GGA-PBEsol predicts that Al<sub>2</sub>CuRh (P4/mmm, tetragonal) has a computed band gap of 0.0 eV.
TASK gives IrNbSi (F-43m, cubic) (with the lattice vectors of NbIrGe) a computed band gap of 0.9 eV.
OFR2 gives MnPt<sub>2</sub> (Immm, orthorhombic) (remark: not the ground state) a computed band gap of 0.0 eV.
vdW-DF-cx predicts that Mg<sub>6</sub>O<sub>7</sub>Zn (I4/mmm, tetragonal) ((110) in-plane biaxial strain of +2.4%, no out-of-plane cell relaxation) has a computed band gap of 2.7 eV.
SCAN+rVV10 predicts that TiNiSi4 (P4/mmm) (-0.8% biaxial strain in the (100) plane) has a computed band gap of 0.0 eV.
EV93 gives Cl<sub>6</sub>FrRbTi (F-43m, cubic) (with the lattice vectors of FrCsTiCl<sub>6</sub>) a computed band gap of 2.4 eV.
DSH predicts that ordered In<sub>0.625</sub>Al<sub>0.375</sub>P (Cm, monoclinic) has a computed band gap of 2.3 eV.
r²SCAN+SOC gives C<sub>3</sub>Ta<sub>4</sub>V<sub>2</sub> (P3m1, trigonal) a computed band gap of 0.0 eV.
rev-vdW-DF2 gives BaCs<sub>2</sub>SSe<sub>3</sub>Zn<sub>2</sub> (Cm, monoclinic) a computed band gap of 1.4 eV.
Experimentally, Mg0.25Zn0.75O (alloy, wurtzite, P63mc) has a band gap of 3.8 eV (film, 300 K, optical absorption). r²SCAN predicts that ordered Mg<sub>0.25</sub>Zn<sub>0.75</sub>O (Amm2, orthorhombic) has a computed band gap of 1.8 eV.
B1WC predicts that AsAt<sub>3</sub> (R-3, rhombohedral) (pressurized to 6 GPa) has a computed band gap of 1.8 eV.
HSE predicts that Al<sub>2</sub>NbRu (P4/mmm, tetragonal) has a computed band gap of 0.0 eV.
LDA gives Hf2ZrGa3Al6 (Fmmm) (at 6 GPa) a computed band gap of 0.0 eV.
PBEsol+DMFT gives HfNb2AlC4 (Pmmm) a computed band gap of 0.0 eV.
HSE predicts that CuGaNiRh (F-43m, cubic) has a computed band gap of 0.0 eV.
PBE0 gives Al<sub>4</sub>GeLi<sub>4</sub>Si<sub>3</sub> (P-43m, cubic) a computed band gap of 0.9 eV.
LDA predicts that YCrF6 (Fm-3m) (on the lattice of YTiF6) has a computed band gap of 1.8 eV.
GGA-PBEsol predicts that AgCdCuSSe<sub>3</sub>Sn (P1, triclinic) has a computed band gap of 0.0 eV.
Experimentally, CaN2Sn (R-3m) has a band gap of 2.3 eV (UV-vis diffuse reflectance). HSE predicts that CaN<sub>2</sub>Sn (I-42d, tetragonal) has a computed band gap of 2.4 eV.
HSE predicts that S<sub>2</sub>SeSr<sub>5</sub>Te<sub>2</sub> (C2/m, monoclinic) has a computed band gap of 2.5 eV.
GGA-PBEsol gives Ti6ZnSn (Pm-3) a computed band gap of 0.0 eV.
HSE predicts that N<sub>4</sub>VZr<sub>3</sub> (Pmm2, orthorhombic) (with the lattice vectors of Zr<sub>3</sub>TiN<sub>4</sub>) has a computed band gap of 0.0 eV.
HSE gives Rh5Cd (P4/mmm) (-1.2% uniaxial strain along [110]) a computed band gap of 0.0 eV.
LDA predicts that Sc4InAl2N7 (R3m) has a computed band gap of 0.7 eV.